We ran r2SCAN on Ti2OsPt3Zn2 (R3m, #160) and found that its volume is 14.7 Å³ per atom.
We ran r2SCAN+rVV10 on Ti2N2ClF (P21/m) and found that its formation energy is -2.19 eV per atom.
When SrPdGe3 (I4mm, #107) is calculated with r2SCAN, the density is 6.62 g/cm³, the energy above competing phases is -14 meV/atom, the cohesive energy is 4.07 eV/atom and the states at Fermi level is 0.34 per eV per atom.
We ran HSEsol on Li2InGaTe4 (Pm) and found that its volume is 30.5 Å³ per atom.
We ran r2SCAN+rVV10 on Rh2MnPb (Fm-3m) and found that its volume is 15.9 Å³ per atom. When it is measured, the volume is 15.41 Å³/atom (diffraction).
We ran r2SCAN on ZnIn2SnN4 (Pm, #6) and found that its volume is 14.6 Å³ per atom.
When KCoFeSe2 (I-4m2, #119) is calculated with r2SCAN, the volume is 20.9 Å³ per atom.
We ran r2SCAN on CuCo3Se4 (I-42m) and found that its formation energy is -0.27 eV per atom.
We ran r2SCAN on Cs2SiH6 (Fm-3m, #225) and found that its volume is 17.2 Å³ per atom.
When NaLiMg2F6 (Immm, #71) is calculated with HSE06, the calculated least direct gap is 9.47 eV.
We ran r2SCAN+rVV10 on Lu2CI2 (R-3m, #166) and found that its formation energy is -1.04 eV per atom.
We ran r2SCAN+U on CsMo2O3(PO4)2 (P21/c) and found that its volume is 15.7 Å³ per atom. Experimentally, it has a volume of 15.27 Å³/atom (diffraction).
When HgBrCl (Cmc21, #36) is calculated with HSE06, the calculated band gap is 3.54 eV.
We ran r2SCAN+U on Rb2MnF4 (I4/mmm, #139) and found that its density is 4.03 g/cm³ and its energy above competing phases is -4 meV/atom. When it is measured, the density is 3.987 g/cm³ (K2NiF4 type, X-ray density).
We ran r2SCAN on SrFeO2F (Ima2) and found that its largest atomic moment is 3.64 μB, its magnetisation is 0.00 T and its lead of parallel spins over the best other order is -382 meV per magnetic atom.
We ran PBE on BiScSe3 (Pnma, #62) and found that its formation energy is -0.97 eV per atom.